{"compound": "Zn2HfSnO6", "space_group": "R3", "system": "strained +1.5% in shear between [0001] and [11-20]", "method": "GGA-PBE", "hole effective mass (harmonic mean over directions) [m_0]": 2.511, "total energy per atom referenced to zero strain [meV/atom]": 0.594, "stress in shear [GPa]": 1.070}
{"compound": "HfTa7N8", "space_group": "Cmmm", "method": "PET-OMAD-S (machine-learned potential)", "formation enthalpy [eV per atom]": -1.19}
{"compound": "CoNi2", "space_group": "P-3m1", "system": "strained +2.25% in shear between [1-100] and [0001]", "method": "PET-OMat-S (machine-learned potential)", "total energy per atom referenced to zero strain [meV/atom]": 1.364, "stress in shear [GPa]": 1.780}
{"compound": "Cd3SSe2", "space_group": "P-3m1", "method": "GGA-PBEsol", "remark": "doubtful", "DOS within ~0.2 eV of EF [states/eV per atom]": 0.147}
{"compound": "Ga3AlO6", "space_group": "Cm", "system": "-1.5% biaxial strain in the (010) plane", "method": "revPBE", "calculated VBM–CBM gap [eV]": 2.85, "observed": "Al0.5Ga1.5O3 (alloy, monoclinic beta, C2/m): band gap = 5.15 eV (film, XPS energy loss onset)"}
{"compound": "HfZrMo2N4", "space_group": "P-6m2", "system": "+2% biaxial strain in the (0001) plane, other dimensions held", "method": "GGA-PBE", "remark": "doubtful: the average over energy may be far from the value at the Fermi level itself, and can even change the other way", "DOS within ~0.4 eV of EF [states/eV per atom]": 0.316}
{"compound": "MgZnO2", "space_group": "R3m", "system": "biaxial ε∥ = +1.2%, (0001) plane", "method": "rigid-ion Morse (force field)", "volume [Å^3/atom]": 12.0}
{"compound": "InGaAsSb", "space_group": "P3m1", "system": "on the lattice of InAlAsSb", "method": "B3LYP", "calculated VBM–CBM gap [eV]": 0.53}
{"compound": "L12 Pt3In", "space_group": "Pm-3m", "method": "GGA-PBE", "remark": "without LO-TO splitting", "highest phonon wavenumber at q = 0 (without LO–TO splitting) [cm^-1]": 177}
{"compound": "Zn4S3Se", "space_group": "Pm", "system": "under uniaxial strain of +0.75% in the [001] direction", "method": "PET-OMat-S (machine-learned potential)", "volume [Å^3/atom]": 21.1}
{"compound": "ZrTi3Si4", "space_group": "Pmmm", "system": "under uniaxial strain of +2% in the [100] direction", "method": "SevenNet-l3i5 (machine-learned potential)", "volume [Å^3/atom]": 15.7}
{"compound": "BiSb3S6", "system": "2D form", "method": "LDA", "hole effective mass (harmonic mean over directions) [m_0]": 4.276}
{"compound": "W2MoGeSi5", "space_group": "Cm", "method": "PET-OMAD-S (machine-learned potential)", "lowest q = 0 optical phonon frequency ν_opt (minus sign if imaginary) [cm^-1]": 133.9}
{"compound": "Ca3Hf3Cd2C2", "space_group": "P-4m2", "system": "-3% biaxial strain in the (001) plane", "method": "GGA-PBEsol", "total energy per atom referenced to zero strain [meV/atom]": 20.75, "half-trace of the in-plane stress tensor (compression negative) [GPa]": -5.660}
{"compound": "BaSrHf2O6", "space_group": "P4/mmm", "system": "strained +2.25% in shear between [001] and [110]", "method": "r²SCAN", "remark": "doubtful: the result may have an error that comes from the set-up or the analysis", "electron band mass [m_0]": 0.49}
{"compound": "HfVN2", "space_group": "P-6m2", "method": "LDA", "formation enthalpy [eV per atom]": -1.67}